rhombohedral CuScHfTiO6 (R3, no. 146)
functional: r²SCAN
remark: doubtful
average electron effective mass: 3.06 m_e

Cd2AsI (P3m1)
functional: PBE+D3(BJ)
atomic volume: 33.2 Å3/atom

rhombohedral GaAlP2 (R3m, no. 160), +3% [1-100] uniaxial strain
functional: GGA-PBE
direction-averaged hole mass mh (harmonic mean): 0.266 m_e
total energy per atom referenced to zero strain: 7.261 meV per atom
uniaxial stress (+ tensile, − compressive): 3.777 GPa

hexagonal MoP, (0001) plane strained biaxially by -2.4%
functional: optB88-vdW
average DOS within approximately ±0.2 eV of the Fermi level: 0.371 states/eV per atom
⟨vF⟩: 6.451 10⁵ m/s
total energy per atom referenced to zero strain: 19.27 meV per atom
direction-averaged in-plane stress σip (positive for tension): -9.194 GPa

monoclinic TiMoH (Cm, no. 8)
functional: revPBE
average DOS within approximately ±0.2 eV of the Fermi level: 0.764 states/eV per atom
⟨vF⟩: 3.381 10⁵ m/s

spinel CdFe2O4
functional: GGA-PBE
remark: not the ground state; doubtful
average DOS within approximately ±0.4 eV of the Fermi level: 0.613 states/eV per atom

hexagonal TiMoTe4 (P-6m2, no. 187), strained +1.5% in shear between [11-20] and [0001]
functional: rVV10
average DOS within approximately ±0.2 eV of the Fermi level: 0.314 states/eV per atom
total energy per atom referenced to zero strain: 0.211 meV per atom
τ: 0.165 GPa

hexagonal Ta3SeI7 (P63mc, no. 186), 2 GPa
functional: rev-vdW-DF2
computed bandgap energy: 0.53 eV

orthorhombic TaVMo2P4 (Pmm2, no. 25)
functional: PET-OMat-S (machine-learned potential)
GH: 123.4 GPa
isotropic Young's modulus in the Voigt–Reuss–Hill (VRH) scheme: 304.4 GPa
Poisson's ratio (Voigt–Reuss–Hill average): 0.234
vL (polycrystal): 6.744 km/s
shear sound speed (polycrystalline): 3.975 km/s
Debye temperature ΘD from the average sound velocity: 537.1 K

cubic Pb2TiRuO6 (Fm-3m, no. 225)
functional: LDA
remark: doubtful: it includes the strain energy of another functional's geometry
formation energy: -2.00 eV per atom

Ag5CuSn2 (Pmm2)
functional: r²SCAN
formation energy: 0.06 eV per atom

hexagonal TiO2 (P6222, no. 180), 6 GPa
functional: PBE+SOC
computed bandgap energy: 3.63 eV
observed: TiO2 (anatase, I41/amd) at ambient pressure: band gap = 3.28 eV (commercial powder, 9 m2/g)

GeSSe, sheet, keeping the SnSSe lattice
functional: HSE03
computed direct band gap: 1.157 eV

tetragonal ScB2AlN4 (P-42m, no. 111)
functional: GGA-PBE
incompressibility: 224 GPa

TlIn2P3 (P3m1), +4.5% uniaxial strain along [1-100]
functional: SevenNet-l3i5 (machine-learned potential)
lowest zone-centre optic mode frequency (negative when imaginary): 45.13 cm-1

orthorhombic PtNi2 (Immm, no. 71)
functional: EAM (force field)
atomic volume: 11.8 Å3/atom

MgCd2ZnSe4 (Pmmm), at 3 GPa
functional: PBEsol+D3(BJ)+U
remark: doubtful
average DOS within approximately ±0.2 eV of the Fermi level: 0.112 states/eV per atom

monoclinic HfTi3Si4 (Pm, no. 6)
functional: GGA-PBE
minimum first-shell distance around Si: 2.412 Å
maximum first-shell bond length around silicon: 2.858 Å

Ti2InC (P63/mmc), at 3 GPa
functional: PW91
atomic volume: 14.9 Å3/atom

CdMg4O5 (I-4m2), -1.6% biaxial strain in the (001) plane
functional: GGA-PBEsol
εs: 6.9

hexagonal SnReSe4 (P-6m2, no. 187)
functional: rev-vdW-DF2
formation energy: -0.04 eV per atom

monoclinic CoPd2NiGe4 (Pm, no. 6), +1.5% strain along the [001] axis, no transverse cell relaxation
functional: optB88-vdW
average DOS within approximately ±0.2 eV of the Fermi level: 0.323 states/eV per atom

monoclinic GaAlO3 (Cm, no. 8)
functional: SevenNet-0+D3(BJ) (machine-learned potential)
atomic volume: 10.1 Å3/atom

HAlO2, sheet
functional: GGA-PBEsol
ionization energy: 5.73 eV

orthorhombic IrCo6 (Cmcm, no. 63)
functional: GGA-PBEsol
atomic volume: 11.7 Å3/atom

LiLaRu2O6 (P4/mmm), at 10 GPa
functional: GGA-PBE
lattice constant a: 3.890 Å
unit-cell parameter c: 7.597 Å
crystal density: 6.415 g/cm^3
nearest-neighbor distance averaged over all atoms: 2.064 Å
minimum first-shell distance around La: 2.603 Å
maximum first-shell bond length around lanthanum: 2.750 Å

hexagonal InBN2 (P-6m2, no. 187)
functional: optB88-vdW
lowest zone-centre optic mode frequency (negative when imaginary): -500.9 cm-1

Mo2ReS6 (Cm), -3% biaxial strain in the (001) plane
functional: GGA-PBE
average DOS within approximately ±0.2 eV of the Fermi level: 0.346 states/eV per atom

orthorhombic Pb2ScVO6 (Amm2, no. 38)
functional: SevenNet-l3i5+D3(BJ) (machine-learned potential)
lowest zone-centre optic mode frequency (negative when imaginary): 41.37 cm-1

tetragonal Ge4S2SeTe (I-4m2, no. 119), 8 GPa
functional: LDA
atomic volume: 19.1 Å3/atom

CuSnO2, sheet, in-plane uniaxial ε = +1.6%, ⊥ shortest lattice translation
functional: GGA-PBEsol
total energy per atom referenced to zero strain: 1.430 meV per atom
σ2D (uniaxial, tensile positive): 0.937 N/m

ReSTe (P63mc)
functional: r2SCAN+D3(BJ)-ATM+SOC
atomic volume: 21.0 Å3/atom
observed: ReSTe (F-43m): volume = 21.19 Å³/atom (diffraction)